Q: What does DFT (PBEsol) give for ferroelectric lithium tantalate [R3c] (-0.8% biaxial strain parallel to (10-10))?
A: The εs is 40.
Experiment gives unstrained LiTaO3 (trigonal, R3c) a static permittivity of 43 (single crystal).

Task: estimate the DFT (PBEsol) result for Li2Mg2TlGaO6 [C2].
Answer: εs 21

Task: estimate the DFT (r2SCAN) result for LiNbO3-type zinc metastannate [R3c] (+4.5% [1-100] uniaxial strain).
Answer: εs 17

Task: estimate the DFT (PBEsol) result for Rb3KS2 [P-4m2].
Answer: εs 6

Q: What does DFT (r2SCAN) give for NaRb2TlCl6 [R-3]?
A: The εs is 9.

Task: estimate the DFT (PBEsol) result for magnesium metagermanate ilmenite.
Answer: εs 11
Experimentally, MgGeO3 (Pbca) has a static permittivity of 6.8 (polycrystal, microwave dielectric measurement).

Q: What does DFT (PBEsol) give for CdBe2S2Se [Imm2] (-0.8% uniaxial strain along [100])?
A: The εs is 9.

Task: estimate the r²SCAN+D3(BJ) result for CaC4O4 [I41/amd].
Answer: εs 8